{"compound": "YAlTaNbO₈", "space_group": "No. 3", "system": "under uniaxial strain of -1% in the [010] direction", "method": "PBE", "unit-cell parameter a [Å]": 4.846, "unit-cell edge length b [Å]": 5.673, "cell length c [Å]": 5.112, "mass density [g/cc]": 6.119, "avg. NN distance rNN [Å]": 1.941, "d_min(Y–first shell) [Å]": 2.169}
{"compound": "RuWO₅ (ruthenium tungsten oxide)", "space_group": "No. 38", "method": "PBEsol", "unit-cell parameter a [Å]": 3.737, "unit-cell edge length b [Å]": 3.900, "cell length c [Å]": 12.30, "mass density [g/cc]": 6.761, "avg. NN distance rNN [Å]": 1.880, "d_min(Ru–first shell) [Å]": 1.869}
{"compound": "BaTiO3", "space_group": "Amm2", "system": "+2.4% biaxial strain in the (100) plane", "method": "PBE", "unit-cell parameter a [Å]": 3.912, "unit-cell edge length b [Å]": 5.937, "cell length c [Å]": 5.991, "mass density [g/cc]": 5.566, "avg. NN distance rNN [Å]": 2.051, "d_min(Ti–first shell) [Å]": 1.831, "experiment": "BaTiO3 (Amm2): a = 3.99, b = 5.669, c = 5.682 Å (diffraction, on the paper's own axes); unstrained BaTiO3 (tetragonal, P4mm): density = 5.9988 g/cm³ (single crystal, 298 K)"}
{"compound": "VNbO₄ (vanadium niobium oxide)", "space_group": "No. 65", "system": "pressurized to 4 GPa", "method": "PBEsol", "unit-cell parameter a [Å]": 6.535, "unit-cell edge length b [Å]": 6.621, "cell length c [Å]": 2.937, "mass density [g/cc]": 5.432, "avg. NN distance rNN [Å]": 1.957, "d_min(V–first shell) [Å]": 1.951}